DFT results

crystal, symmetry, case, theory, remark, result, lab value
A15 V3Pt, #223, at 6 GPa, LDA, -, density of states within about 0.2 eV of the Fermi level 1.426 states/eV per atom, -
TiMnRh2, #123, -, MS0, not the ground state, density of states within about 0.2 eV of the Fermi level 0.484 states/eV per atom; mean Fermi velocity 4.065 10⁵ m/s; spin polarisation near the Fermi level 9.15 %; largest spin moment on one atom 3.893 μB, -
TiRu3Al5, Imm2, at 2.5 GPa, LDA, -, density of states within about 0.2 eV of the Fermi level 0.437 states/eV per atom, -
MoCr3Al2C2, #156, +1% biaxial strain in the (10-10) plane, HSEsol, -, "density of states within about 0.2 eV of the Fermi level 0.344 states/eV per atom; energy relative to the unstrained cell 3.264 meV/atom; mean in-plane stress, positive in tension 4.792 GPa", -
FeBr4, #121, -, rVV10, -, density of states within about 0.2 eV of the Fermi level 0.838 states/eV per atom; spin polarisation near the Fermi level 99.63 %; shear modulus (Hill average) 3.70 GPa; Young's modulus (Hill average) 10.27 GPa; elastic constant C11 17.28 GPa; elastic constant C12 13.13 GPa, -
Fe6SnSi, #123, "+3.6% uniaxial strain along [110], other dimensions held", r²SCAN, -, density of states within about 0.2 eV of the Fermi level 0.742 states/eV per atom; spin polarisation near the Fermi level -50.05 %; largest spin moment on one atom 2.764 μB, -
Sr2Pd3Ag4, Fmmm, -, LDA, -, density of states within about 0.2 eV of the Fermi level 0.315 states/eV per atom, -
Au2SnSb, #123, -0.8% uniaxial strain along [110], r²SCAN, -, "density of states within about 0.2 eV of the Fermi level 0.422 states/eV per atom; mean Fermi velocity 12.00 10⁵ m/s; energy relative to the unstrained cell 0.759 meV/atom; uniaxial stress, positive in tension -1.416 GPa", -
BaPdBN, #129, -, LDA, -, density of states within about 0.2 eV of the Fermi level 0.162 states/eV per atom, -
Ta4AuC2As, #187, -0.8% biaxial strain in the (0001) plane, PBEsol, -, "density of states within about 0.2 eV of the Fermi level 0.415 states/eV per atom; energy relative to the unstrained cell 1.732 meV/atom; mean in-plane stress, positive in tension -1.940 GPa", -
MoTaS2Se2, #187, +0.8% biaxial strain in the (0001) plane, r2SCAN+D3(BJ), -, density of states within about 0.2 eV of the Fermi level 0.455 states/eV per atom, -
HfZrNiCo, F-43m, on the lattice of HfZrRuCo, WC, -, density of states within about 0.2 eV of the Fermi level 0.993 states/eV per atom; mean Fermi velocity 3.396 10⁵ m/s; spin polarisation near the Fermi level 4.35 %; largest spin moment on one atom 0.758 μB, -
Nb2Cu5Al, #47, -, PBEsol, -, density of states within about 0.2 eV of the Fermi level 1.359 states/eV per atom, -
Sc3O, #182, -, SCAN, -, density of states within about 0.2 eV of the Fermi level 1.288 states/eV per atom, -
TiNb2Mn3, #123, +1.2% uniaxial strain along [001], r²SCAN, -, "density of states within about 0.2 eV of the Fermi level 0.528 states/eV per atom; spin polarisation near the Fermi level -47.18 %; largest spin moment on one atom 0.576 μB; energy relative to the unstrained cell 2.132 meV/atom; uniaxial stress, positive in tension 3.906 GPa", -
Ta2TiMoSi4, #25, -1% uniaxial strain along [010], PBEsol, -, "density of states within about 0.2 eV of the Fermi level 0.423 states/eV per atom; energy relative to the unstrained cell 0.867 meV/atom; uniaxial stress, positive in tension -1.978 GPa", -
Sn3S4Te2, #164, -, optB88-vdW, -, density of states within about 0.2 eV of the Fermi level 0.284 states/eV per atom, -
HgSc2Zr, #123, -, BEEF-vdW, -, density of states within about 0.2 eV of the Fermi level 1.068 states/eV per atom; mean Fermi velocity 2.426 10⁵ m/s, -
L12 FePt3, #221, -0.8% biaxial strain in the (001) plane, LDA, not the ground state, density of states within about 0.2 eV of the Fermi level 1.285 states/eV per atom; mean Fermi velocity 3.022 10⁵ m/s; spin polarisation near the Fermi level -41.44 %; largest spin moment on one atom 2.969 μB; magnetocrystalline anisotropy (positive for an easy axis) 0.099 meV/atom; magnetocrystalline anisotropy per volume (positive for an easy axis) 1.141 MJ/m³, "FePt3 (chemically disordered, Fm-3m): magnetic anisotropy constant = 0.006 MJ/m³ (film, uniaxial Ku, disordered by ion irradiation); unstrained FePt3 (Pm-3m): ordered moment = 3.3 μB (for Fe, neutron diffraction)"
Nb2Ag, #129, -, HSE06, -, density of states within about 0.2 eV of the Fermi level 0.555 states/eV per atom, -
Sr2Mo2CP2, #12, +2% biaxial strain in the (100) plane, r²SCAN, -, "density of states within about 0.2 eV of the Fermi level 0.678 states/eV per atom; energy relative to the unstrained cell 5.476 meV/atom; mean in-plane stress, positive in tension 2.155 GPa", -
δ′-niobium mononitride, -, +2.25% shear strain between [0001] and [1-100], LAK, -, density of states within about 0.2 eV of the Fermi level 0.166 states/eV per atom; mean Fermi velocity 4.509 10⁵ m/s, -
RuPdSi, #129, -, LDA, -, density of states within about 0.2 eV of the Fermi level 0.989 states/eV per atom, -
Nb5MoSn2, P-4m2, -, r2SCAN+rVV10, -, density of states within about 0.2 eV of the Fermi level 1.067 states/eV per atom, -
Nb3MoRu2, #123, "+1.5% uniaxial strain along [001], other dimensions held", revTPSS, "doubtful: the k-mesh, or the interpolation on it, may be too coarse", density of states within about 0.2 eV of the Fermi level 0.786 states/eV per atom, -
CoAgInSb, #31, on the lattice of CoNiInSb, LDA, -, density of states within about 0.2 eV of the Fermi level 0.456 states/eV per atom, -
TiNi5As, #123, -, HSE06, -, density of states within about 0.2 eV of the Fermi level 0.258 states/eV per atom, -
ScNiC2, P4/nmm, -, HSE06, -, density of states within about 0.2 eV of the Fermi level 0.285 states/eV per atom, -
D019 Mn3Ga, P63/mmc, -, LDA, -, density of states within about 0.2 eV of the Fermi level 1.405 states/eV per atom; spin polarisation near the Fermi level 5.84 %; largest spin moment on one atom 2.700 μB, "ordered moment = 2.4 μB (D0_19, for Mn)"
ScV2, P6/mmm, +1% biaxial strain in the (0001) plane, PBEsol, -, "density of states within about 0.2 eV of the Fermi level 1.066 states/eV per atom; mean Fermi velocity 2.637 10⁵ m/s; energy relative to the unstrained cell 2.260 meV/atom; mean in-plane stress, positive in tension 2.422 GPa", -
Fe2Co7, #189, -, PBEsol, -, density of states within about 0.2 eV of the Fermi level 0.878 states/eV per atom; spin polarisation near the Fermi level -19.46 %; largest spin moment on one atom 2.285 μB, -
Mg2CdY3Cu3, #38, -2.25% biaxial strain in the (001) plane, MS-PBEl, -, density of states within about 0.2 eV of the Fermi level 0.755 states/eV per atom, -